1. KBa2PO (P4/mmm): r²SCAN cell volume per atom 28 Å³/atom
2. TiSTe (P-6m2), external pressure of 1.5 GPa: r2SCAN+D3(BJ) cell volume per atom 22 Å³/atom
3. gallium(III) sulfide (Imm2): PET-MAD-S 1.6 (machine-learned potential) cell volume per atom 22 Å³/atom [measured: Ga2S3 (Cc): volume 21.34 Å³/atom (294 K, diffraction)]
4. Li2Zn2AsP (Cm): SevenNet-l3i5 (machine-learned potential) cell volume per atom 16 Å³/atom
5. BaSn2 (Pnma): GGA-PBEsol cell volume per atom 34 Å³/atom [measured: BaSn2 (P-3m1): volume 34.65 Å³/atom (293 K, diffraction)]
6. In2Al2N3As (Cm): HSE cell volume per atom 15 Å³/atom
7. Zr2AgGa (Fm-3m): r²SCAN cell volume per atom 19 Å³/atom
8. Ge5S2Se2Te (R3m): LDA cell volume per atom 21 Å³/atom
9. HgCdSe2 (Cm), at 4 GPa: GGA-PBEsol cell volume per atom 27 Å³/atom
10. ordered Ge0.875Si0.125 (Cm): r²SCAN cell volume per atom 22 Å³/atom
11. Cd2HgMgSe4 (Pmm2): MS-B86bl cell volume per atom 29 Å³/atom
12. tetragonal strontium stannate: PET-OMat-S (machine-learned potential) cell volume per atom 14 Å³/atom [measured: SrSnO3 (Pnma): volume 13.07 Å³/atom (diffraction)]